{"formula": "Tl2TeI2Cl4", "sg": "I4/m, tetragonal", "xc": "r2SCAN+rVV10", "quadrupole coupling size (I) [MHz]": 799, "highest NQR line (I) [MHz]": 240, "field gradient Vzz (Cl) [×10²¹ V/m²]": 16.0, "field gradient's asymmetry (Cl)": 0.14, "quadrupole coupling size (Cl) [MHz]": 31.7, "highest NQR line (Cl) [MHz]": 15.9}
{"formula": "MgAl4VO8", "sg": "R3m, rhombohedral", "xc": "r2SCAN+U", "hole mass (in the ab plane) [m_e]": 22}
{"formula": "Tl3NpCl6", "sg": "P21/c, monoclinic", "xc": "r2SCAN+U", "net moment [μB/atom]": 0.40}
{"formula": "PdInGe", "sg": "F-43m", "xc": "r²SCAN", "nearest neighbours (Pd–Ge) [Å]": 2.69, "nearest neighbours (Pd–In) [Å]": 2.69}
{"formula": "Ca2MnSbO6", "sg": "P-1, triclinic", "xc": "r2SCAN+U", "mean electron mass [m_e]": 2.10}
{"formula": "HfCoZnAl", "sg": "F-43m, cubic", "xc": "r²SCAN", "states at the Fermi level [per eV per atom]": 0.18}
{"formula": "HfZrPd", "sg": "P4/mmm, tetragonal", "xc": "r²SCAN", "quadrupole coupling size (Zr) [MHz]": 12.3, "highest NQR line (Zr) [MHz]": 3.68}
{"formula": "LaCuGe", "sg": "I41md, tetragonal", "xc": "r²SCAN", "energy of formation [eV/atom]": -0.71}
{"formula": "MgAg6Au", "sg": "P4/mmm, tetragonal", "xc": "r²SCAN", "mean Bader charge (Mg) [e]": 1.57, "mean Bader charge (Ag) [e]": -0.20, "mean Bader charge (Au) [e]": -0.39}
{"formula": "BaLa2Se4", "sg": "Pnma", "xc": "r2SCAN+rVV10 shifted to the HSE06 gap", "refractive index at 589 nm (along a)": 2.72, "refractive index at 589 nm (along b)": 2.71, "refractive index at 589 nm (along c)": 2.71}
{"formula": "C4H14Cl2N2O", "sg": "C2/c", "xc": "r2SCAN+rVV10 shifted to the HSE06 gap", "refractive index at long wavelengths": 1.63, "electronic permittivity": 2.65, "refractive index at 589 nm": 1.64, "birefringence at long wavelengths": 0.034, "birefringence at 589 nm": 0.036, "Abbe number": 58}
{"formula": "Ag6Ga3Al2", "sg": "R-3m, rhombohedral", "xc": "r²SCAN", "field gradient Vzz (Al) [×10²¹ V/m²]": -0.91, "field gradient's asymmetry (Al)": 0.00, "quadrupole coupling size (Al) [MHz]": 3.21, "highest NQR line (Al) [MHz]": 0.964}
{"formula": "cadmium metaphosphate", "sg": "C2/c, monoclinic", "xc": "r²SCAN", "volume [Å³/atom]": 13.6, "observed": "volume = 13.41 Å³/atom (296 K, diffraction)"}
{"formula": "LaSc2Ge4", "sg": "Immm", "xc": "r²SCAN", "wavelength (dip in reflectance) [nm]": 530, "reflectance (dip in reflectance) [%]": 42}
{"formula": "YAmN2", "sg": "R-3m, rhombohedral", "xc": "r²SCAN", "volume [Å³/atom]": 15.1}
{"formula": "Tl2ScGaCl6", "sg": "R-3", "xc": "r2SCAN+rVV10", "electron density of states mass [m_e]": 1.1, "effective density of conduction states at 300 K [per cm³]": 3e+19, "distance to the next conduction band [eV]": 0.26, "hole mass [m_e]": 1.3, "hole density of states mass [m_e]": 2.6, "effective density of valence states at 300 K [per cm³]": 1e+20}